Simulation summary

WC predicts that hexagonal CdTe (P6_3mc, no. 186) (+0.8% biaxial strain in the (0001) plane) (remark: without LO-TO splitting) has a top zone-centre optical mode of 150 cm^-1. In the lab, unstrained CdTe (F-43m) shows a highest zone-centre phonon of 141 cm⁻¹ (Raman scattering).

PBE+D3(BJ) gives AlB2N3 (P63/mmc) (at 3 GPa) a V/N of 10.3 Å^3/atom.

PBE+U predicts that K2Fe3ZrF12 (R-3m) has a net spin moment of 0.22 μB/atom.

PBE+D3(BJ) predicts that Mo4Se5Te3 (P3m1, no. 156) has a V/N of 21.3 Å^3/atom.

DFT-LDA predicts that Al3Ga5Se6S2 (P3m1, no. 156) (+2% biaxial strain in the (0001) plane, other dimensions held) has an electron band mass of 0.14 m₀.

DFT-LDA predicts that B5P3Sb2 (R3m, no. 160) has a mh* (harmonic average over directions) of 0.281 m₀.

rVV10 predicts that GeBi2Ga2S7 (P-3m1, no. 164) has a V/N of 22.7 Å^3/atom.

DFT-LDA gives NbAs (I4_1md, no. 109) (-1% biaxial strain in the (110) plane) a strain energy Es of 4.568 meV atom⁻¹ and an avg. in-plane stress (+ = tension) of -4.444 GPa.

rSCAN gives AlGaSb2 (P-4m2, no. 115) (remark: doubtful: it includes the strain energy of another functional's geometry) a relative energy vs. the Cm polymorph of -7.58 meV atom⁻¹.

vdW-DF-C09 predicts that In2Li3 (R-3m, no. 166) has a V/N of 18.9 Å^3/atom. In experiments on it, the volume is 19.18 Å³/atom (diffraction).

DFT (PBE) predicts that AlInO3 (Cm, no. 8) (+1.6% biaxial strain in the (010) plane) has a calculated minimum direct energy gap of 1.984 eV.

DFT (PBE) predicts that NbSnBa2O6 (P4/mmm, no. 123) has a mass density of 6.256 g/cm3, an avg. NN distance rNN of 2.221 angstrom, a cell parameter a of 6.069 angstrom, a c of 4.196 angstrom and a ⟨d⟩ from the Nb site to its 6 NNs of 2.020 angstrom.